We ran LDA on Nb<sub>2</sub>KNaO<sub>6</sub> (R3) (remark: doubtful) and found that its hole mass (harmonic mean over directions) is 1.941 m_e. When KAsO2 (Pbcm) is measured, the volume is 18.03 Å³/atom (diffraction). When KAsO<sub>2</sub> (potassium arsenite) (R-3m) is calculated with SevenNet-0 (machine-learned potential), the volume is 14.4 Å³/atom. We ran GFN1-xTB (tight binding) on Zr<sub>2</sub>W<sub>2</sub>S<sub>3</sub>Se<sub>5</sub> (P3m1) (remark: doubtful: it relaxed to a cell whose proportions differ from the given one's by over 8%) and found that its volume is 20.3 Å³/atom. We ran SevenNet-0 (machine-learned potential) on Mo<sub>3</sub>HfN<sub>4</sub> (Cmmm) (remark: doubtful: it relaxed to a cell whose proportions differ from the given one's by over 8%) and found that its volume is 10.3 Å³/atom. When MnCuTe2 (P-3m1) is calculated with PET-OMat-S (machine-learned potential), the formation energy is -0.09 eV/atom. When LiNa<sub>3</sub>Br<sub>4</sub> (P-43m) is calculated with GW (G0W0@PBEsol), the calculated smallest direct gap is 6.933 eV. When Ge2SSe (alloy, Pnma) is measured, the smallest direct gap is 1.38 eV (polarised absorption and photoreflectance). When Ge2SSe (Pmn21) is calculated with r2SCAN, the calculated smallest direct gap is 1.278 eV. We ran PET-OMAD-S (machine-learned potential) on Ga<sub>2</sub>NP (Cm) (+1.5% strain applied along the [001] axis) and found that its volume is 15.5 Å³/atom. When SbTaP₂Cl₂ (P6̄m2, hexagonal) is calculated with PBE+D3(BJ), the volume is 23.0 Å³/atom. When tetragonal LaOBiS<sub>2</sub> (-0.75% strain applied along the [110] axis) is calculated with PBE+D3(BJ) (remark: doubtful), the hole mass (harmonic mean over directions) is 1.528 m_e. We ran MACE-MPA-0 (machine-learned potential) on alpha-cristobalite GeO2 (P41212) (-1% biaxial strain in the (001) plane) and found that its energy relative to the unstrained cell is 0.494 meV/atom and its mean in-plane stress, positive in tension is -0.502 GPa. We ran PW91 on WC-type tungsten mononitride and found that its density of states within about 0.2 eV of the Fermi level is 0.515 states/eV per atom and its mean Fermi velocity is 7.063 10⁵ m/s. We ran revPBE+D3(BJ) on Al<sub>4</sub>Se<sub>3</sub>S (P3m1) and found that its hole mass (harmonic mean over directions) is 0.476 m_e. When HgCd<sub>3</sub>S<sub>3</sub>Se (Pm) is calculated with HSE06, the calculated smallest direct gap is 1.121 eV. We ran MACE-MPA-0 (machine-learned potential) on MnFePd (I4mm) (remark: doubtful: it relaxed to a cell whose proportions differ from the given one's by over 8%) and found that its volume is 13.8 Å³/atom. When InBP2 (R3m) (-2.4% biaxial strain in the (0001) plane) is calculated with PBE, the lattice constant a is 3.594 Å, the lattice constant c is 19.16 Å, the density is 4.360 g/cm³, the mean distance to the nearest neighbour is 2.122 Å, the shortest distance from P to its first shell of neighbours is 1.941 Å and the longest distance from P to its first shell of neighbours is 2.161 Å. When Pb2HfTiS6 (Pmm2) (at 6 GPa) is calculated with r2SCAN, the hole mass (harmonic mean over directions) is 0.621 m_e. We ran PBE on Bi7Sb (R3m) and found that its lattice constant a is 9.116 Å, its lattice constant c is 12.14 Å, its density is 9.032 g/cm³, its mean distance to the nearest neighbour is 3.063 Å, its shortest distance from Bi to its first shell of neighbours is 3.028 Å and its longest distance from Bi to its first shell of neighbours is 3.102 Å. We ran PBE+D3(BJ) on Hg<sub>3</sub>S<sub>2</sub>Se (C2) (biaxially strained by +2% in the (001) plane, cell otherwise fixed) and found that its mean in-plane stress, positive in tension is 0.774 GPa. When Ru<sub>4</sub>Ge<sub>3</sub>Si (R3) (biaxial ε<sub>∥</sub> = -2.25%, (0001) plane) is calculated with SevenNet-0+D3(BJ) (machine-learned potential), the volume is 13.4 Å³/atom. We ran PBEsol on NbTaN<sub>2</sub> (P-6m2) (biaxial ε<sub>∥</sub> = -1.2%, (0001) plane) and found that its strain normal to the (0001) plane is 0.458 %. We ran GFN1-xTB (tight binding) on VTi<sub>4</sub>C<sub>5</sub> (R-3m) and found that its bulk modulus is 264 GPa. When GaPdLiF<sub>6</sub> (P-31c) (biaxial ε<sub>∥</sub> = +2%, (0001) plane) is calculated with PET-OMat-S (machine-learned potential), the energy relative to the unstrained cell is 2.987 meV/atom and the mean in-plane stress, positive in tension is 1.979 GPa. We ran PBE on Mn<sub>2</sub>ScInO<sub>6</sub> (P-3m1) and found that its net magnetic moment is 0.78 μB/atom.